{"formula": "C4H3N3", "sg": "Pc", "case": "+1.5% uniaxial strain along [001]", "xc": "HSE06+D3", "lattice constant a [Å]": 5.648, "lattice constant b [Å]": 3.797, "lattice constant c [Å]": 10.30, "density [g/cm³]": 1.413, "mean distance to the nearest neighbour [Å]": 1.136, "shortest distance from H to its first shell of neighbours [Å]": 1.026, "observed": "C4H3N3 (Pc): a = 5.723, b = 3.696, c = 10.244 Å (158 K, on the paper's own axes)"}
{"formula": "Zr2Sn", "sg": "P63/mmc", "xc": "PET-MAD-S 1.6 (machine-learned potential)", "shear modulus (Hill average) [GPa]": 52.32, "Young's modulus (Hill average) [GPa]": 134.7, "energy relative to the I4/mcm structure [meV/atom]": -50.97, "Poisson's ratio (Hill average)": 0.288, "longitudinal speed of sound in a polycrystal [km/s]": 4.819, "transverse speed of sound in a polycrystal [km/s]": 2.631}
{"formula": "ordered CdS0.75Te0.125Se0.125", "sg": "Pm", "case": "on the lattice of Hg8S6TeSe", "xc": "mBJ", "mean electron mass [electron masses]": 0.22}
{"formula": "ordered NbTiRuAl0.75Ga0.25", "sg": "P-43m", "xc": "PET-OMat-S (machine-learned potential)", "bulk modulus [GPa]": 167}
{"formula": "ordered Nb3In0.25Al0.75", "sg": "Pmmm", "case": "+1.5% uniaxial strain along [010]", "xc": "r²SCAN", "energy relative to the unstrained cell [meV/atom]": 1.804, "uniaxial stress, positive in tension [GPa]": 2.733}
{"formula": "C22H24S2", "sg": "P-1", "case": "at 3 GPa", "xc": "SOGGA", "remark": "doubtful", "hole mass (harmonic mean over directions) [m_e]": 1.972}
{"formula": "corundum-type titanium sesquioxide", "case": "+3% uniaxial strain along [1-100]", "xc": "r²SCAN", "volume [Å³ per atom]": 10, "observed": "unstrained Ti2O3 (R-3c): volume 10.44 Å³/atom (diffraction)"}
{"formula": "Ba2LaRuO6", "sg": "R-3", "case": "+0.8% uniaxial strain along [1-100]", "xc": "HSE", "largest spin moment on one atom [μB]": 2.196, "energy relative to the unstrained cell [meV/atom]": 0.049, "uniaxial stress, positive in tension [GPa]": 0.648, "observed": "unstrained Ba2LaRuO6 (P-1): ordered moment 1.96 μB (powder, for Ru, neutron diffraction)"}
{"formula": "ordered Hf0.5Zr1.5SnAs", "sg": "P3m1", "xc": "r²SCAN", "energy of formation [eV per atom]": -0.9}
{"formula": "BePb3S4", "sg": "I-42m", "xc": "GGA-PBEsol", "lowest optical phonon at the zone centre (negative if imaginary) [cm⁻¹]": -53.19}
{"formula": "TiSn2NbSe8", "sg": "P3m1", "case": "-1% biaxial strain in the (0001) plane", "xc": "r²SCAN+D3(BJ)", "strain normal to the (0001) plane [%]": 0.601}
{"formula": "Ti5MoFe6", "sg": "Immm", "case": "+3.6% uniaxial strain along [100]", "xc": "EAM (force field)", "energy relative to the unstrained cell [meV/atom]": 9.648, "uniaxial stress, positive in tension [GPa]": 6.253}
{"formula": "CoPd3", "sg": "I4/mmm", "xc": "HSE", "density of states within about 0.2 eV of the Fermi level [states/eV per atom]": 0.425, "spin polarisation near the Fermi level [%]": -46.89, "largest spin moment on one atom [μB]": 2.623, "observed": "CoPd3 (phase not stated): ordered moment 2 μB (for Co, neutron diffraction)"}
{"formula": "C8H6CrSe4", "sg": "P-1", "xc": "r²SCAN+rVV10", "remark": "doubtful", "hole mass (harmonic mean over directions) [m_e]": 2.413}
{"formula": "C16H10CdN4S4", "sg": "C2", "xc": "r²SCAN+D3(BJ)", "remark": "doubtful", "mean electron mass [electron masses]": 2.26}
{"formula": "Nb4AgAlC2", "sg": "P-6m2", "xc": "r²SCAN", "reflectance at 589 nm [%]": 45.13, "refractive index at 589 nm": 2.960, "extinction coefficient at 589 nm": 2.429, "refractive index at 193 nm": 2.017, "extinction coefficient at 193 nm": 2.136}
{"formula": "K2ZrPoO6", "sg": "Fm-3m", "xc": "GGA-PBEsol", "bulk modulus [GPa]": 143}
{"formula": "VMo5Sn2", "sg": "P-4m2", "xc": "MACE-MPA-0 (machine-learned potential)", "elastic constant C44 [GPa]": 88.14, "Poisson's ratio (Hill average)": 0.303, "longitudinal speed of sound in a polycrystal [km/s]": 6.210, "transverse speed of sound in a polycrystal [km/s]": 3.301, "elastic Debye temperature [K]": 431.6}
{"formula": "scandium disilicide", "sg": "Cmcm", "xc": "RPA@r²SCAN", "energy of formation [eV per atom]": -0.5}
{"formula": "TiPdS2", "sg": "P-6m2", "xc": "RPA@r²SCAN", "energy of formation [eV per atom]": -1.0}
{"formula": "BaYMn2O6", "sg": "P4/mmm", "xc": "HSE", "net moment [μB per atom]": 0.7}
{"formula": "Mo3VS8", "sg": "P-6m2", "case": "at 4.5 GPa", "xc": "rev-vdW-DF2", "volume [Å³ per atom]": 16}
{"formula": "Co5Al4Ge", "sg": "P4/mmm", "xc": "LDA", "remark": "doubtful", "spin polarisation near the Fermi level [%]": 5.56}
{"formula": "Mg3Hg3Se5Te", "sg": "P3m1", "xc": "r²SCAN", "energy of formation [eV per atom]": -0.8}
{"formula": "Rb2AgRuF6", "sg": "Fm-3m", "xc": "GGA-PBEsol", "theoretical band gap [eV]": 0.0}
{"formula": "Sn2SbTeSe3", "sg": "C2", "xc": "SevenNet-0 (machine-learned potential)", "energy of formation [eV per atom]": -0.3}
{"formula": "hexaiodobenzene (C6I6)", "case": "-1.5% biaxial strain in the (001) plane", "xc": "rVV10", "hole mass (harmonic mean over directions) [m_e]": 1.099, "energy relative to the unstrained cell [meV/atom]": 1.369, "mean in-plane stress, positive in tension [GPa]": -0.614}
{"formula": "La2Pt2Pd4B", "sg": "I4/mmm", "case": "+2% biaxial strain in the (001) plane", "xc": "OFR2", "density of states within about 0.2 eV of the Fermi level [states/eV per atom]": 0.491}
{"formula": "Sn3SeTe2", "sg": "P-3m1", "case": "-1% uniaxial strain along [0001]", "xc": "LAK", "volume [Å³ per atom]": 33}
{"formula": "SrB2PbO6", "sg": "R-3", "case": "+3% biaxial strain in the (0001) plane, other dimensions held", "xc": "HSE", "theoretical smallest direct gap [eV]": 3.954, "energy relative to the unstrained cell [meV/atom]": 18.71, "mean in-plane stress, positive in tension [GPa]": 7.789}
{"formula": "Co4PtNi4", "sg": "I4/mmm", "xc": "r²SCAN", "remark": "doubtful: it includes the strain energy of another functional's geometry", "energy of formation [eV per atom]": -0.1}
{"formula": "B2 IrAl", "case": "+1.5% uniaxial strain along [001], other dimensions held", "xc": "GGA-PBEsol", "remark": "doubtful: the average over energy may be far from the value at the Fermi level itself, and can even change the other way", "density of states within about 0.2 eV of the Fermi level [states/eV per atom]": 0.343}